Computed values

We ran PBEsol+SOC on Na2PuCl6 (C2/m) and found that its largest on-site spin moment is 3.836 μ_B and its largest absolute orbital contribution to an atom's magnetic moment is 2.926 μ_B.

We ran r²SCAN on a neutral Ti vacancy in Ti6PdAu (Pm-3) (32-atom cell) and found that its mean outward relaxation of the nearest neighbours around the defect is -0.023 Å and its displacement d_max of the most displaced host atom is 0.351 Å.

When bulk SnS2 (P-3m1) is measured, the smallest direct gap is 2.88 eV (optical measurement). When the (110) surface of SnS2 (I-42d) (10.1 Å film) is calculated with optB88-vdW, the theoretical Eg^dir is 1.598 eV.

When the (110) surface of NbV5W4 (P4/mmm) (8.6 Å slab) is calculated with MS-B86bl (remark: doubtful: it includes the strain energy of another functional's geometry), the E_surf is 2.9 J m⁻².

When a S substitutional on O in SrBi2O6 (P-31m) (1-in-18 replacement) is calculated with BLYP (remark: doubtful: it includes the strain energy of another functional's geometry), the substitutional energy is 2.1 eV.

When the (001) surface of KLiCu2Br4 (I222) (12.5 Å slab) is calculated with HSE06, the theoretical Eg^dir is 3.670 eV.

When Ta5B2Ge (I4/mcm) is calculated with rev-vdW-DF2, the density of states within about 0.4 eV of the Fermi energy is 0.347 states/eV per atom.

When CuAlTiS4 (Imma) is calculated with PBEsol, the density of states within about 0.4 eV of the Fermi energy is 0.210 states/eV per atom.

We ran optB88-vdW on a neutral Ga antisite on the Zr site in Zr2GaSb3 (P-4m2) (24-atom host supercell, chemical potentials taken from the elemental phases) (remark: doubtful: it includes the strain energy of another functional's geometry) and found that its formation energy is 3.2 eV.

We ran r²SCAN on a neutral Se vacancy (site 2 of 2) in Sc6PtP2Se3 (P-1) (36-atom cell, from the pure elements) and found that its formation energy is 4.5 eV.

We ran r²SCAN on the (100) surface of Na3AuO2 (P42/mnm) (14.5 Å slab) and found that its valence band maximum below the vacuum level is 3.7 eV.

When Al at a substitutional site in Nb (1-in-32 replacement) is calculated with HISS, the density of states within about 0.4 eV of the Fermi energy is 1.041 states/eV per atom.

We ran PBEsol+DMFT on VTe5 (Cmcm) and found that its largest long-lived d-shell local moment in the paramagnetic state is 1.448 μ_B and its max. instantaneous d moment is 2.167 μ_B.

When Zr6Sn2Ge (P-62m) is calculated with SevenNet-0 (machine-learned potential), the formation energy from the elements is -0.6 eV per atom.

We ran r²SCAN on the (10-10) surface of Sc3MnAl3Si2 (P-62m) (11.4 Å slab) (remark: not the ground state) and found that its ⟨dNN⟩ is 2.621 Å, its vertical distance between the film's topmost and bottommost nuclei is 10.26 Å and its shortest interatomic distance is 2.538 Å.

When WNi2 (Immm) is calculated with GAM, the density of states within about 0.4 eV of the Fermi energy is 0.612 states/eV per atom.

We ran PBEsol on Ni3Cu5 (Cmmm) and found that its formation energy from the elements is 0.0 eV per atom.

When the (100) surface of Ge9C (Imm2) (7.7 Å slab) is calculated with WC, the valence band maximum below the vacuum level is 4.5 eV.

We ran PET-MAD-S 1.6 (machine-learned potential) on V3Au2 (I4/mmm) and found that its formation energy from the elements is -0.1 eV per atom.

When Zn2TaNb3N8 (R-3m) is calculated with PBEsol, the mean atomic volume is 12 Å³/atom.

When a sheet of YBr3 (R-3) (4-layer stack) is calculated with rVV10, the orientationally averaged effective hole mass (harmonic average) is 5.269 m_e.

When a Si substitutional on In (next to 4 P) in In3Ga3P2As4 (P3m1) (1-in-9 replacement) is calculated with r²SCAN, the theoretical width of the largest electronic gap close to EF is 0.369 eV and the theoretical HOMO-LUMO energy gap ΔEHL is 0.000 eV.

We ran PBEsol on a Zr substitutional on Nb in a sheet of NbSn3S8 (1-in-4 replacement) and found that its work function Φ is 5.7 eV.

We ran r²SCAN on TaNb2Mo3 (Cmm2) and found that its density of states within about 0.2 eV of the Fermi energy is 0.672 states/eV per atom.

We ran r²SCAN on the (001) surface of Ti2CuAl (P21/m) (22.5 Å film) and found that its density of states within about 0.2 eV of the Fermi energy is 1.003 states/eV per atom.

We ran rMS-RPBEl on the (001) surface of Ti2MoGe6 (C222) (20.1 Å slab) and found that its theoretical band gap is 0.0 eV.

We ran r2SCAN+D3(BJ) on BaCaPt2Ga2 (P-3m1) and found that its theoretical band gap is 0.0 eV.

We ran MACE-MPA-0 (machine-learned potential) on ZnIn2SnN4 (Pmm2) and found that its B0 is 124 GPa.

When SrAgIn2 (Cmcm) is calculated with r²SCAN, the density of states within about 0.4 eV of the Fermi energy is 0.356 states/eV per atom.

We ran PBEsol on the (10-10) surface of Ca3MnGa3Ge2 (P-62m) (18.1 Å film) and found that its theoretical band gap is 0.0 eV.

We ran PBEsol on a Cl substitutional on S (next to 3 Al and 1 Zn) in ZnAl5S8 (F-43m) (1-in-32 replacement) (remark: doubtful) and found that its density of states within about 0.4 eV of the Fermi energy is 0.157 states/eV per atom.

When Ag2CuSn2 (Fmmm) is calculated with rVV10, the mean atomic volume is 21 Å³/atom.